First-principles data

W3ReMn8 (space group P3m1) by MACE-MPA-0 (machine-learned potential) → second-order elastic constant C44 100.1 GPa, Hill-averaged Poisson ratio 0.318, isotropic aggregate VP 5.427 km/s, transverse sound velocity vt of the polycrystalline aggregate 2.806 km/s, ΘD (elastic) 404.0 K
In2GaBP4 (space group I-42m) by PET-OMAD-S (machine-learned potential) → second-order elastic constant C44 54.18 GPa, Hill-averaged Poisson ratio 0.284, HV (empirical estimate) 6.336 GPa, isotropic aggregate VP 5.547 km/s, transverse sound velocity vt of the polycrystalline aggregate 3.047 km/s, ΘD (elastic) 372.9 K
TiB (space group I41/amd) by PET-OMat-S (machine-learned potential) → second-order elastic constant C44 172.5 GPa, Hill-averaged Poisson ratio 0.169, isotropic aggregate VP 9.521 km/s, transverse sound velocity vt of the polycrystalline aggregate 6.008 km/s, ΘD (elastic) 895.4 K [lab value: TiB (Pnma): Debye temperature = 662 K (calorimetric, traces of TiB2, low-temperature specific heat)]
NbSiC2 (space group P63mc) by PET-OMAD-S (machine-learned potential) → second-order elastic constant C44 49.54 GPa, Hill-averaged Poisson ratio 0.322, isotropic aggregate VP 7.747 km/s, transverse sound velocity vt of the polycrystalline aggregate 3.969 km/s, ΘD (elastic) 575.0 K
NbW4 (space group I4/m) by PET-OMat-S (machine-learned potential) → second-order elastic constant C44 96.45 GPa, Hill-averaged Poisson ratio 0.320, isotropic aggregate VP 4.992 km/s, transverse sound velocity vt of the polycrystalline aggregate 2.570 km/s, ΘD (elastic) 336.3 K
H4SnNI3 (space group R3) by MACE-MPA-0 (machine-learned potential) → second-order elastic constant C44 3.84 GPa, Hill-averaged Poisson ratio 0.319, isotropic aggregate VP 2.079 km/s, transverse sound velocity vt of the polycrystalline aggregate 1.072 km/s, ΘD (elastic) 117.2 K
D022-type trinickel aluminide by PET-OMat-S (machine-learned potential) → second-order elastic constant C44 125.0 GPa, Hill-averaged Poisson ratio 0.322, isotropic aggregate VP 6.111 km/s, transverse sound velocity vt of the polycrystalline aggregate 3.133 km/s, ΘD (elastic) 465.9 K [lab value: Ni3Al (Pm-3m): Debye temperature = 462 K (from elastic constants, from measured elastic constants); Ni3Al (L1_2, Pm-3m): Poisson's ratio = 0.3]
Ga6P2AsSb3 (space group P3m1), on the lattice of Al6P2AsSb3 by GGA-PBEsol → second-order elastic constant C44 29.17 GPa, Hill-averaged Poisson ratio 0.237, isotropic aggregate VP 4.539 km/s, transverse sound velocity vt of the polycrystalline aggregate 2.663 km/s, ΘD (elastic) 300.2 K
Ti2Al3Pt3 (space group R-3m) by EAM (force field) → second-order elastic constant C44 29.96 GPa, Hill-averaged Poisson ratio 0.373, isotropic aggregate VP 4.272 km/s, transverse sound velocity vt of the polycrystalline aggregate 1.922 km/s, ΘD (elastic) 256.0 K
SrOs2O6 (space group P63/mcm) by GGA-PBEsol → second-order elastic constant C44 28.16 GPa, Hill-averaged Poisson ratio 0.357, isotropic aggregate VP 4.397 km/s, transverse sound velocity vt of the polycrystalline aggregate 2.072 km/s, ΘD (elastic) 288.3 K
ZrPdGa (space group P63/mmc) by PET-OMat-S (machine-learned potential) → second-order elastic constant C44 36.39 GPa, Hill-averaged Poisson ratio 0.323, isotropic aggregate VP 4.740 km/s, transverse sound velocity vt of the polycrystalline aggregate 2.422 km/s, ΘD (elastic) 312.6 K
CdS (cadmium sulfide) (space group R-3m) by PET-OMat-S+D3(BJ) (machine-learned potential) → second-order elastic constant C44 4.68 GPa, Hill-averaged Poisson ratio 0.348 [lab value: CdS (hexagonal, P63mc): Poisson's ratio = 0.38 (polycrystal, 293 K)]